ZnHg4Te5 (I-4m2); PBE; lattice constant a: 4.646 Å; lattice constant c: 32.84 Å; density: 7.054 g/cm³; mean distance to the nearest neighbour: 2.830 Å; shortest distance from Zn to its first shell of neighbours: 2.726 Å; longest distance from Zn to its first shell of neighbours: 2.726 Å
PdPtFe2 (Pmmm); PW91; density of states within about 0.2 eV of the Fermi level: 0.639 states/eV per atom; mean Fermi velocity: 4.515 10⁵ m/s; spin polarisation near the Fermi level: -50.58 %; largest spin moment on one atom: 2.939 μB
SnMg2SiO6 (R3), +1.5% biaxial strain in the (0001) plane; PBE0; calculated smallest direct gap: 5.634 eV
hexagonal CdTe; r²SCAN; lattice constant a: 4.632 Å; lattice constant c: 7.597 Å; density: 5.647 g/cm³; mean distance to the nearest neighbour: 2.840 Å [experimental value: a = 4.57, c = 7.47 Å, density 5.9 g/cm³ (wurtzite, 300 K)]
WNbSe4 (C2/m), +2% biaxial strain in the (100) plane; PBE+D3(BJ); volume: 21.1 Å³ per atom
BaCoFeAs2 (I-4m2), +1% biaxial strain in the (001) plane; PBEsol; volume: 19.1 Å³ per atom
Zr3HfO8 (C222), +2.25% biaxial strain in the (001) plane; PBE; longest distance from Hf to its first shell of neighbours: 2.172 Å; strain normal to the (001) plane: -2.816 %
TaNbO5 (Pmn21); r²SCAN; longest distance from O to its first shell of neighbours: 2.230 Å
TaBiCs4F12 (P-3m1), -1% uniaxial strain along [1-100]; PBE; energy relative to the unstrained cell: 0.264 meV/atom; uniaxial stress, positive in tension: -0.192 GPa
Cd4SeTe3 (P3m1), -1% biaxial strain in the (0001) plane; PBE; volume: 34.7 Å³ per atom
SnMgO3 (R32); r²SCAN; calculated smallest direct gap: 3.026 eV
GaB5N3P3 (P3m1); r²SCAN+D3(BJ); calculated band gap: 0.00 eV
Li2TiWO6 (R3); RPBE (remark: doubtful: it includes the strain energy of another functional's geometry); formation energy: -2.30 eV per atom
3C-SiC (F-43m); PBEsol; formation energy: -0.27 eV per atom [experimental value: formation enthalpy -62.7 kJ/mol, or -0.325 eV/atom (3C, 298 K)]
Cu3Au-type Ni3Pt, at 8 GPa; PBE; lowest optical phonon at the zone centre (negative if imaginary): 161.2 cm⁻¹
SnSi3O8 (C2), +3% biaxial strain in the (001) plane, other dimensions held; PBEsol; energy relative to the unstrained cell: 1.615 meV/atom; mean in-plane stress, positive in tension: 0.761 GPa